How well do first-principles methods describe rutile SnO2 (P42/mnm)?

C44
- calculated, r2SCAN meta-GGA: 99.98 GPa
- calculated, DFT (PBE): 84.37 GPa
- calculated, HSE06 hybrid DFT: 100.8 GPa
- calculated, r²SCAN+D4: 101 GPa
- calculated, LDA+U: 83.19 GPa
- calculated, optB88-vdW: 82.87 GPa
- calculated, rVV10: 82.8 GPa
- calculated, MS2: 89.1 GPa
- calculated, DFT-LDA: 93.76 GPa
- calculated, DFT (PBEsol): 89.11 GPa
- calculated, HSEsol: 105 GPa
- calculated, PBE0: 102 GPa
- calculated, r²SCANh: 104 GPa
- calculated, MACE-MPA-0 (machine-learned potential): 86.03 GPa
- measured: 103.1 GPa (single crystal, 300 K)
- measured: 103.7 GPa (single crystal)
- measured: 103 GPa (single crystal, ultrasonic pulse superposition)

Longitudinal speed of sound
- calculated, rev-vdW-DF2: 6.64 km/s
- calculated, DFT-LDA: 6.718 km/s
- calculated, DFT (PBEsol): 6.711 km/s
- calculated, DFT (PBE): 6.546 km/s
- calculated, HSE06 hybrid DFT: 7.046 km/s
- calculated, optB88-vdW: 6.63 km/s
- calculated, revPBE: 6.44 km/s
- calculated, r2SCAN meta-GGA: 7.01 km/s
- calculated, MS2: 6.74 km/s
- calculated, vdW-DF3-opt2: 6.66 km/s
- calculated, revPBE+D3: 6.58 km/s
- calculated, rigid-ion Morse (force field): 7.277 km/s
- calculated, vdW-DF-cx: 6.69 km/s
- calculated, SevenNet-0 (machine-learned potential): 6.397 km/s
- measured: 6.95 km/s (cassiterite, mean value for mineral)

Bulk modulus
- calculated, AM05: 179.5 GPa
- calculated, DFT (PBE): 171.3 GPa
- calculated, r2SCAN meta-GGA: 207.4 GPa
- calculated, DFT-LDA: 207.2 GPa
- calculated, PBE+D3: 182 GPa
- calculated, HSE06 hybrid DFT: 210 GPa
- calculated, revPBE: 161 GPa
- calculated, PBE0: 212 GPa
- calculated, SG4: 189.4 GPa
- calculated, DFT (PBEsol): 190.6 GPa
- calculated, vdW-DF2: 151 GPa
- calculated, HSE06+D3: 222 GPa
- calculated, SevenNet-0 (machine-learned potential): 167.8 GPa
- calculated, LDA+U: 189 GPa
- measured: 212.3 GPa (single crystal, 298 K, ultrasonic pulse superposition)
- measured: 200 GPa (cassiterite, isothermal)
- measured: 212.31 GPa (rutile, 298 K, adiabatic, Hill average from single-crystal constants, ultrasonic pulse)
- measured: 218 GPa (rutile, K' fixed at 7)